Ag2GaAlO4 [Pmma] was studied in r2SCAN, where its volume equals 11.5 Å³ per atom. Zr2Mg2SrO7 [Imm2, No. 44] was studied in MACE-MPA-0 (machine-learned potential), where its volume equals 13.4 Å³ per atom. Al3In4P6Sb [Cm, No. 8] (+1.5% [001]/[010] shear strain) was studied in evGW@r²SCAN, where its computed smallest direct gap equals 2.055 eV. Within r2SCAN, CuTi [Pmma, No. 51] (remark: doubtful: it relaxed to a cell whose proportions differ from the given one's by over 8%) is found to have a density of states within about 0.2 eV of the Fermi level of 0.719 states/eV per atom, a mean Fermi velocity of 2.935 10⁵ m/s, a spin polarisation near the Fermi level of 20.98 % and a largest spin moment on one atom of 0.647 μB. Within LDA, AlBAs2 [P-4m2, No. 115] (fixed AlBP2 cell) is found to have a mean electron effective mass of 0.39 electron masses. Ti3Si4 [I4/mmm, No. 139] was studied in PBEsol+DMFT, where its largest lasting moment of a d shell in the paramagnet equals 0.205 μB, its largest instantaneous moment of a d shell equals 1.650 μB and its mass enhancement of the quasiparticles equals 1.165. Within MACE-MPA-0 (machine-learned potential), Ta5Ru3 [P4/mmm] (remark: doubtful: the cell is unstable against strain in DFT) is found to have an elastic constant C44 of 85.23 GPa, a Poisson's ratio (Hill average) of 0.386, a longitudinal speed of sound in a polycrystal of 4.751 km/s, a transverse speed of sound in a polycrystal of 2.045 km/s and an elastic Debye temperature of 270.6 K. AuRbC2 [P4/mmm, No. 123] (-3% [001] uniaxial strain) was studied in PBEsol, where its lowest optical phonon at the zone centre (negative if imaginary) equals 31.14 cm⁻¹, its mean electronic relative permittivity equals 4.494, its long-wavelength refractive index (mean over directions) equals 2.120 and its birefringence (extraordinary less ordinary index) equals 1.138. CrMgO4 [Cmcm, No. 63] was studied in AM05, where its volume equals 12.5 Å³ per atom. In experiments on CrMgO4 (Cmcm), the volume is 11.78 Å³/atom (diffraction). WV2 [I4/mmm, No. 139] was studied in HISS, where its volume equals 13.8 Å³ per atom. Within r²SCAN-L, V3NbTa2 [R-3m, No. 166] is found to have a density of states within about 0.4 eV of the Fermi level of 1.184 states/eV per atom and an energy of mixing from TaV2 and TaNb2 in the Fd-3m structure of 16.89 meV/atom. A15 RhNb3 (ε_biax = +2% in the (111) plane, all other strains zero) was studied in HSE06, where its computed band gap equals 0.00 eV. As measured, unstrained RhNb3 (A15, Pm-3n) has a band gap of 0 eV (a metal, no gap). TaNb2Cr2Mo [Cmmm] (+1.2% biaxial strain in the (010) plane) was studied in r2SCAN, where its lattice constant a equals 3.208 Å, its lattice constant b equals 4.503 Å, its lattice constant c equals 12.96 Å, its density equals 10.06 g/cm³, its mean distance to the nearest neighbour equals 2.649 Å and its shortest distance from Ta to its first shell of neighbours equals 2.626 Å. HfMoCo4 [F-43m] was studied in PBEsol, where its density of states within about 0.2 eV of the Fermi level equals 1.621 states/eV per atom, its shear modulus (Hill average) equals 116.5 GPa, its Young's modulus (Hill average) equals 303.0 GPa, its elastic constant C11 equals 380.5 GPa, its elastic constant C12 equals 189.6 GPa and its elastic constant C44 equals 133.1 GPa. Within HSE06, BaSI [C2/m, No. 12] is found to have a lattice constant a of 8.087 Å, a lattice constant b of 6.269 Å, a lattice constant c of 8.894 Å, a density of 4.376 g/cm³, a mean distance to the nearest neighbour of 2.907 Å and a mean distance from S to its nearest neighbour of 2.098 Å. Within SevenNet-l3i5 (machine-learned potential), PdNiV4 [Cmmm, No. 65] (+1.5% (001) biaxial strain) is found to have an energy relative to the unstrained cell of 2.239 meV/atom and a mean in-plane stress, positive in tension of 1.852 GPa. Within r2SCAN, BiSc6Sb2S3 [C2/m, No. 12] is found to have a computed band gap of 0.00 eV. Within r²SCAN+SOC, LuRu3B2 [P6/mmm] is found to have a volume of 12.8 Å³ per atom. Experimentally, it has a volume of 12.88 Å³/atom (diffraction). Hg3ZnSe4 [Amm2] (at 2 GPa) was studied in LDA+U, where its volume equals 25.5 Å³ per atom. Within HSE06, B3Al2N3P2 [R3m, No. 160] is found to have a density of states within about 0.2 eV of the Fermi level of 0.086 states/eV per atom. TiZr2S3Se3 [R3, No. 146] was studied in LDA, where its computed band gap equals 0.00 eV. TaFeSrBaO6 [F-43m, No. 216] was studied in PBEsol (remark: not the ground state), where its formation energy equals -2.66 eV per atom. RuCu [P4/nmm] was studied in PET-OMAD-S (machine-learned potential), where its formation energy equals 0.15 eV per atom. Within r²SCAN+D3(BJ), Re2CaO8 [P-3m1, No. 164] (remark: doubtful; without LO-TO splitting) is found to have a highest zone-center phonon frequency of 1036 cm⁻¹. Within optB88-vdW, CdSiN2 [I-42d, No. 122] (-1.2% (001) biaxial strain) is found to have a volume of 12.0 Å³ per atom. AlCd2AgSe4 [I-42m, No. 121] was studied in N12, where its elastic Debye temperature equals 206.1 K. In2Ga2S3Se [R3m] (+1% biaxial strain in the (0001) plane) was studied in r²SCAN+D3(BJ), where its volume equals 25.1 Å³ per atom. Cs2SrS2O8 [R-3m] was studied in PBEsol, where its formation energy equals -2.12 eV per atom. MoSi4C5 [P3m1] was studied in HSE06, where its formation energy equals -0.02 eV per atom. Within r2SCAN, Y2ZnSi [Amm2] is found to have a density of 4.913 g/cm³, a mean distance to the nearest neighbour of 2.777 Å, a lattice constant a of 4.044 Å, a lattice constant b of 4.214 Å, a lattice constant c of 10.76 Å and a mean distance from the Si site to its 2 nearest neighbours of 2.539 Å. Within HSE06, TeO2 [Fdd2, No. 43] (+1.5% [100]/[010] shear strain) is found to have a computed band gap of 4.45 eV. Experimentally, unstrained TeO2 (amorphous) has an optical gap of 3.44 eV. Within PBEsol, ordered In0.4Ga0.6P [I-4m2, No. 119] is found to have a lowest optical phonon at the zone centre (negative if imaginary) of 57.30 cm⁻¹, a mean lattice thermal conductivity at 300 K of 40.76 W/(m K), a lattice thermal conductivity across the c axis at 300 K of 46.97 W/(m K) and a mean lattice thermal conductivity at 300 K with a single isotope of each element of 42.21 W/(m K).